DFT results

With SCAN, we obtain for Ru2VZn (space group Fm-3m, No. 225) a calculated band-gap energy of 0.00 eV.

Calculations on CaMg2Hg3O6 (space group C2/m) with evGW0@PBEsol yield a calculated band-gap energy of 3.54 eV.

With vdW-DF3-opt2, we obtain for Ga2Nb3 (space group P4/mbm, No. 127) (using the Hf3Ga2 cell parameters) a calculated band-gap energy of 0.00 eV.

With rev-vdW-DF2, we obtain for Au2F5Pd (space group C2/m, No. 12) (+2% strain applied along the [100] axis) a calculated band-gap energy of 0.00 eV.

Calculations on AlLaO6ScY (space group R3, No. 146) (-1% strain applied along the [11-20] axis) with hybrid DFT (HSE06) yield a calculated band-gap energy of 5.99 eV.

With hybrid DFT (HSE06), we obtain for CoPdSi (space group P4/nmm, No. 129) a calculated band-gap energy of 0.00 eV.

With DD-RSH-CAM, we obtain for ZrSeHBr (space group R3m) a calculated band-gap energy of 2.66 eV.

With DFT (r2SCAN), we obtain for Cu2CdSnTe4 (space group I-42m) (+3% uniaxial strain along [110]) (remark: doubtful: the gap is so narrow that the bands may be crossed or inverted) a calculated band-gap energy of 0.06 eV.

With PBEsol+DMFT, we obtain for C2CuN2Se2 (space group P21/c, No. 14) (using the C2HgN2Se2 cell parameters) a calculated band-gap energy of 0.00 eV.

With hybrid DFT (HSE06), we obtain for Cl8K2Mg2Pd (space group C2/m, No. 12) a calculated band-gap energy of 3.52 eV.

Calculations on Hf2N4Zr3 (space group P-3m1, No. 164) (+3% biaxial strain parallel to (0001)) with DFT (LDA) yield a calculated band-gap energy of 0.00 eV.

Calculations on Ge4Si3Sn3 (space group Imm2, No. 44) with hybrid DFT (HSE06) yield a calculated band-gap energy of 0.65 eV.

Calculations on Sr2FeCrSe6 (space group Fm-3m) with DFT (r2SCAN) yield a calculated band-gap energy of 0.00 eV.

Calculations on antimony(III) oxide (Sb2O3) (space group R-3c, No. 167) with r2SCAN-L yield a calculated band-gap energy of 2.18 eV. As measured, Sb2O3 (Fd-3m) has an optical gap of 4.0 eV (roughly, for indirect transitions, at an unstated temperature, by optical measurements).

Calculations on Ca2TiSnPN3 (space group Pm) (+2.4% biaxial strain in the (001) plane, other dimensions held) with DFT (r2SCAN) yield a calculated band-gap energy of 0.40 eV.

With WC, we obtain for Al5Pt3Ti (space group Imm2, No. 44) (+3% strain applied along the [100] axis) a calculated band-gap energy of 0.00 eV.

Calculations on C4HfMoTi2 (space group C2/m, No. 12) (+1.5% biaxial strain parallel to (001)) with r2SCAN+D3(BJ)-ATM+SOC yield a calculated band-gap energy of 0.00 eV.

With vdW-DF2, we obtain for Co4MoNi3 (space group I4/mmm, No. 139) (at 6 GPa) a calculated band-gap energy of 0.00 eV.

With DFT (r2SCAN), we obtain for SrTlAlSe4 (space group P4/nbm) a calculated band-gap energy of 0.73 eV.

Calculations on Pd7V (space group Fm-3m, No. 225) with hybrid DFT (HSE06) yield a calculated band-gap energy of 0.00 eV.

With rev-vdW-DF2, we obtain for SbSe2 (space group C2/m, No. 12) (+2% biaxial strain parallel to (001)) a calculated band-gap energy of 0.56 eV.

With r2SCAN+D3(BJ), we obtain for TaPtSe4 (space group P2/m) (at 2 GPa) a calculated band-gap energy of 0.00 eV.

Calculations on lithium azide (LiN3) (space group R-3m, No. 166) (under +1.12% shear between [0001] and [1-100]) with DFT (PBEsol) yield a calculated band-gap energy of 3.54 eV.

With hybrid DFT (HSE06), we obtain for CCoIr2Mg (space group P4/mmm, No. 123) a calculated band-gap energy of 0.00 eV.

Calculations on C6H14N2 (space group P21/c, No. 14) with TM yield a calculated band-gap energy of 4.45 eV.

Calculations on Ga4TaNb3O16 (space group C2) (-2.4% uniaxial strain along [001]) with hybrid DFT (HSE06) yield a calculated band-gap energy of 4.92 eV.

Calculations on CaGePdSi2 (space group I4mm, No. 107) (using the CaPdGa2Ge cell parameters) with hybrid DFT (HSE06) yield a calculated band-gap energy of 0.00 eV.

With HSE06+D3(BJ), we obtain for MnO4Pd (space group C2/m, No. 12) a calculated band-gap energy of 2.58 eV.

Calculations on Bi2SnSr2 (space group Immm, No. 71) with DFT (r2SCAN) yield a calculated band-gap energy of 0.00 eV.

With PBEsol+DMFT, we obtain for NbMoO5 (space group Amm2) (at 2 GPa) a calculated band-gap energy of 0.00 eV.

Calculations on Cd2S2Se3TeZn4 (space group Cm, No. 8) (under uniaxial strain of +2% in the [001] direction, other dimensions fixed) with hybrid DFT (HSE06) yield a calculated band-gap energy of 1.65 eV.

Calculations on Hf4Se8Te2W (space group P3m1, No. 156) with r2SCAN+rVV10 yield a calculated band-gap energy of 0.00 eV.